Simulation summary

Within vdW-DF-cx, Cd₆MgTe₇ [R3m, #160] is found to have a m_e* of 0.07 m0.
Within r2SCAN+D3(BJ), Hg2BrI [P42cm] is found to have a density of states within about 0.2 eV of the Fermi energy of 0.946 states/eV per atom.
Within PBE0+SOC, Al₂GeS [I-42d, #122] (ε_biax = -1.5% in the (110) plane, all other strains zero) is found to have a calculated minimum direct band gap of 2.684 eV, an energy relative to the unstrained structure of 5.387 meV atom⁻¹ and an average in-plane normal stress (+ tensile, − compressive) of -2.703 GPa.
Within r2SCAN+SOC, CsCdTlCl₆ [P312, #149] is found to have a calculated energy band gap of 2.90 eV.
FrRuCl₆ [R-3, #148] was studied in PBEsol (remark: not the ground state), where its average nearest-neighbor distance equals 2.458 angstrom, its a-axis lattice constant equals 9.383 angstrom, its unit-cell edge length c equals 8.834 angstrom and its mean Cl NN distance equals 2.293 angstrom.
Within PET-OMAD-S (machine-learned potential), AlB3P4 [Cm] is found to have a compression modulus of 129 GPa.
ScAgS2 [P3m1] was studied in PBEsol, where its hole effective mass m_h* harmonically averaged over directions equals 0.436 m0, its Voigt–Reuss–Hill shear modulus equals 21.65 GPa, its Young's modulus (Voigt–Reuss–Hill average) equals 59.57 GPa, its c11 equals 114.9 GPa and its c12 equals 53.74 GPa.
InCdBiBr₄Cl₂ [C2, #5] was studied in PET-OMAD-S (machine-learned potential), where its compression modulus equals 18 GPa.
CaCu₂GeS₄ [I222, #23] was studied in HSE06, where its compression modulus equals 60 GPa.
LiHg₂BSe₄ [I-4, #82] was studied in PBEsol, where its atomic volume equals 22.5 Å^3/atom.
SrLa2TiO6 [C2/m] was studied in HSE06, where its average Sr-site bond length (6 nearest neighbors) equals 2.441 angstrom.
Within r2SCAN+D4+SOC, Cd₃Hg₃Se₅Te [P3m1, #156] (biaxially strained by -1.5% in the (10-10) plane) is found to have an energy relative to the unstrained structure of 2.715 meV atom⁻¹ and an average in-plane normal stress (+ tensile, − compressive) of -0.974 GPa.
BC8 elemental silicon (under 4 GPa) was studied in r2SCAN, where its calculated energy band gap equals 0.00 eV. Measurements on Si (Ia-3) at ambient pressure find a band gap of 0.03 eV (far-infrared transmission).
Ta2WSiC4 [P3m1] (-0.8% biaxial strain in the (0001) plane) was studied in PBEsol (remark: without LO-TO splitting), where its highest Γ-point phonon frequency equals 737 1/cm.
LiScSn₂O₆ [R3, #146] was studied in r2SCAN, where its atomic volume equals 11.5 Å^3/atom.
CdNi [R-3m, #166] was studied in PET-OMat-S (machine-learned potential), where its atomic volume equals 15.7 Å^3/atom. In experiments on CdNi (Fd-3m), the volume is 15.39 Å³/atom (diffraction).
Cu2CdSnSTe3 [Cm] was studied in r2SCAN (remark: without LO-TO splitting), where its highest Γ-point phonon frequency equals 288 1/cm.
TiCo2P2 [P-3m1] was studied in r2SCAN+rVV10, where its atomic volume equals 12.7 Å^3/atom.
Sc₃Ru₃Ge₂Si [P-62m, #189] was studied in MACE-MPA-0 (machine-learned potential), where its compression modulus equals 152 GPa.
H₂InI₅ [P1, #1] was studied in MACE-MPA-0+D3(BJ) (machine-learned potential), where its atomic volume equals 35.2 Å^3/atom.
Within PBEsol, PdCu₃N (copper palladium nitride) [Pm-3m, #221] is found to have an atomic volume of 11.1 Å^3/atom.
Within PBEsol, Zr₂NbCo₂ [Immm, #71] (ε_biax = +3.6% in the (001) plane, all other strains zero) (remark: without LO-TO splitting) is found to have a highest Γ-point phonon frequency of 210 1/cm.
LiHfIrGe [F-43m, #216] (at the lattice parameters of LiHfIrSn) was studied in LDA, where its calculated minimum direct band gap equals 0.877 eV.
Within r2SCAN, cotunnite (lead dichloride) [Pnma, #62] (under 8 GPa) (remark: without LO-TO splitting) is found to have a highest Γ-point phonon frequency of 258 1/cm.
Within TM, BaAl2Si2 [I4/mmm] is found to have a formation energy per atom of -0.34 eV/atom.
Within LDA, Pb₂CaAsBr₂Cl [P4/mmm, #123] (remark: doubtful) is found to have a frequency of the lowest Γ-point optical mode (negative values denote imaginary frequencies) of -39.44 1/cm.
Within PBEsol, HfPtSi [F-43m, #216] (remark: without LO-TO splitting) is found to have a highest Γ-point phonon frequency of 264 1/cm.
ordered Hf₀.₅Ti₁.₅SiC₃ [P3m1, #156] (biaxially strained by -1.5% in the (0001) plane) was studied in PET-OMat-S (machine-learned potential), where its atomic volume equals 12.6 Å^3/atom.
ordered WGe₀.₅Si₁.₅ [Cm, #8] was studied in MACE-MPA-0 (machine-learned potential), where its atomic volume equals 13.9 Å^3/atom.
Sr2CrNbO6 [C2/m] (+3% uniaxial strain along [010]) was studied in PBEsol+DMFT (remark: not the ground state), where its largest long-lived d-shell local moment in the paramagnetic state equals 2.886 Bohr magnetons and its maximum instantaneous local moment of a d shell equals 3.044 Bohr magnetons.
Y₃GaN [Pm-3m, #221] was studied in rev-vdW-DF2, where its density of states within about 0.2 eV of the Fermi energy equals 0.374 states/eV per atom.
Cu₃Ni₂ [C2/m, #12] was studied in HSE06, where its atomic volume equals 11.3 Å^3/atom.